We ran rVV10 on CTe2 [P41212] (at 2 GPa) and found that its atomic volume is 24 Å3/atom.
When monoclinic intermetallic Pd5Ag [C2/m] (biaxially strained by -1% in the (001) plane) is calculated with PET-OMat-S (machine-learned potential), the atomic volume is 16 Å3/atom.
We ran DFT-PBEsol on orthorhombic lithium aluminum selenide (LiAlSe2) [Fdd2] and found that its atomic volume is 23 Å3/atom.
We ran DFT-PBEsol on monoclinic gold antimonide (AuSb) [P2_1/m] and found that its atomic volume is 22 Å3/atom.
When unstrained CeIr3 (R-3m) is measured, the volume is 17.65 Å³/atom (diffraction). We ran BEEF-vdW on rhombohedral intermetallic CeIr3 [R-3m] (uniaxial [11-20] strain of +1.6%) and found that its atomic volume is 18 Å3/atom.
We ran DFT-PBEsol on rhombohedral lanthanum nickel titanium oxide (La2NiTiO6) [R-3] (remark: not the ground state) and found that its atomic volume is 12 Å3/atom.
When CdInSbSe [R3m] is calculated with rMS-RPBEl, the atomic volume is 33 Å3/atom.
We ran MACE-MPA-0+D3(BJ) (machine-learned potential) on rhombohedral ScAl2CNO [R-3m] and found that its atomic volume is 11 Å3/atom.